DFT results

Task: estimate the r2SCAN result for Hf₂Ta₃Sb₄ (space group Cm, monoclinic).
Answer: average volume per atom 22.2 Å³ per atom

Task: estimate the r2SCAN result for Tl₂RuCl₂Br₄ (space group C2/m, monoclinic).
Answer: average volume per atom 29.2 Å³ per atom

Q: What does r2SCAN give for ordered K₀.₈Na₀.₂At (space group R3̄m, rhombohedral)?
A: The average volume per atom is 45.8 Å³ per atom.

Task: estimate the SG4 result for YPd2Sn2 (space group P4/nmm).
Answer: average volume per atom 21.1 Å³ per atom

Task: estimate the PET-OMAD-S (machine-learned potential) result for MgTiIrAl (space group F4̄3m, cubic).
Answer: average volume per atom 15.0 Å³ per atom

Task: estimate the MACE-MPA-0 (machine-learned potential) result for CoAg (space group P3̄m1, trigonal).
Answer: average volume per atom 14.7 Å³ per atom

Task: estimate the r2SCAN result for Hf₆In₂N (space group P3̄m1, trigonal).
Answer: average volume per atom 19.4 Å³ per atom

Task: estimate the PBEsol result for ordered Zr₀.₇₅Ti₁.₂₅CdAu (space group Pm, monoclinic).
Answer: average volume per atom 18.4 Å³ per atom

Q: What does PET-OMAD-S (machine-learned potential) give for CaY2TiP4 (space group P2/m)?
A: The average volume per atom is 20.2 Å³ per atom.

Q: What does PET-OMAD-S (machine-learned potential) give for La6AuAg2 (space group P-3m1)?
A: The average volume per atom is 28.6 Å³ per atom.

Task: estimate the SG4 result for Rb₂NaRhCl₆ (space group P3̄m1, trigonal).
Answer: average volume per atom 29.0 Å³ per atom

When Fe (Im-3m) is measured, the volume is 11.64 Å³/atom (10 K, diffraction).
Q: What does HSE06 give for Fe (space group P6/mmm, hexagonal) (remark: doubtful)?
A: The average volume per atom is 13.0 Å³ per atom.